DFT (PBE) gives SiAsPO₇ (P2₁, no. 4) a hole effective mass (harmonic mean over directions) of 2.427 m0.

DFT (PBE) predicts that GeHf2O6 (C222) (remark: doubtful) has a hole effective mass (harmonic mean over directions) of 2.721 m0.

DFT-LDA gives a 2D slab of HfPtS₂Se₂ (Pm, no. 6) (2L) (remark: doubtful: the gap is so narrow that the bands may be inverted) a hole effective mass (harmonic mean over directions) of 0.286 m0.

PBE+D3(BJ) predicts that a 2D slab of WMo₂S₆ (Cm, no. 8) (1L) has a hole effective mass (harmonic mean over directions) of 0.537 m0.

DFT (PBE) gives Y₂AgAuTi₄O₁₂ (Pm, no. 6) (remark: doubtful) a hole effective mass (harmonic mean over directions) of 5.562 m0.

DFT-LDA gives zinc-blende indium phosphide a hole effective mass (harmonic mean over directions) of 0.101 m0, a Voigt–Reuss–Hill shear modulus of 33.97 GPa, a Young's modulus (Voigt–Reuss–Hill average) of 87.87 GPa, an elastic tensor component C11 of 100.5 GPa, an elastic tensor component C12 of 56.15 GPa and an elastic tensor component C44 of 45.19 GPa. Measurements on InP (F-43m) find a hole mass of 0.42 m_e (density-of-states), a shear modulus of 34.3 GPa (isotropic average of measured elastic constants), a Young's modulus of 92 GPa (zincblende, single crystal, 300 K, any direction within (111) plane, derived from measured elastic constants, ultrasound velocity), a C11 of 102.2 GPa (single crystal, 298 K), a C12 of 57.6 GPa (cubic ZnS structure) and a C44 of 45.6 GPa.

PBEsol+D3(BJ) predicts that InGa₃P₃As (P1, no. 1) has a hole effective mass (harmonic mean over directions) of 0.155 m0.

DFT (PBE) predicts that HfZrGe2O8 (I-4m2) has a hole effective mass (harmonic mean over directions) of 2.397 m0.

PBE+D3(BJ) gives a 2D slab of bismuth telluride (R3̄m, no. 166) (1L) a hole effective mass (harmonic mean over directions) of 0.575 m0.

DFT-LDA predicts that WMo₃Te₅Se₃ (Pm, no. 6) has a hole effective mass (harmonic mean over directions) of 1.642 m0.

PBE+D3(BJ) gives In₃Se₂S (Cm, no. 8) a hole effective mass (harmonic mean over directions) of 0.156 m0.

r2SCAN meta-GGA predicts that MgZn4O5 (I-4) has a hole effective mass (harmonic mean over directions) of 0.710 m0.

PBE+D3(BJ) predicts that Ge4SnSiN8 (Pm) (remark: doubtful) has a hole effective mass (harmonic mean over directions) of 4.591 m0.

DFT (PBEsol) gives MnFeS₂O₈ (C2/m, no. 12) (remark: doubtful: the gap is so narrow that the bands may be inverted) a hole effective mass (harmonic mean over directions) of 5.469 m0.

r2SCAN meta-GGA predicts that Sc4O3S3 (R32) has a hole effective mass (harmonic mean over directions) of 0.673 m0.

DFT (PBEsol) gives ScHgGaO₄ (R3m, no. 160) (remark: doubtful) a hole effective mass (harmonic mean over directions) of 1.434 m0.

PBE+D3(BJ) predicts that a 2D slab of portlandite CaH₂O₂ (3L) has a hole effective mass (harmonic mean over directions) of 1.235 m0.

revPBE predicts that a sheet of BiAs2SbSe3Te3 has a hole effective mass (harmonic mean over directions) of 0.367 m0.

DFT (PBEsol) gives rubidium aluminate (Pna2₁, no. 33) a hole effective mass (harmonic mean over directions) of 1.900 m0.

DFT (PBEsol) gives Cd₆Te₂S₃Se (Cm, no. 8) a hole effective mass (harmonic mean over directions) of 0.199 m0 and a mixing enthalpy with respect to Cm Cd₆S₅Se and Cm Cd₆Te₅Se of 18.98 meV/atom.

rev-vdW-DF2 predicts that a 2D slab of GeCrTe₃ (R3̄, no. 148) (2L) (remark: doubtful: the gap is so narrow that the bands may be inverted) has a hole effective mass (harmonic mean over directions) of 0.206 m0.

PBEsol+D3(BJ) predicts that In4TeSe2S (Pm) has a hole effective mass (harmonic mean over directions) of 0.141 m0.

DFT (PBE) gives a 2D slab of ordered W₀.₅Mo₀.₅O₃ (Pmc2₁, no. 26) (2L) a hole effective mass (harmonic mean over directions) of 1.198 m0.

r2SCAN+D3(BJ) predicts that a 2D slab of SbBiSeTe₂ (R3m, no. 160) (3L) has a hole effective mass (harmonic mean over directions) of 1.008 m0.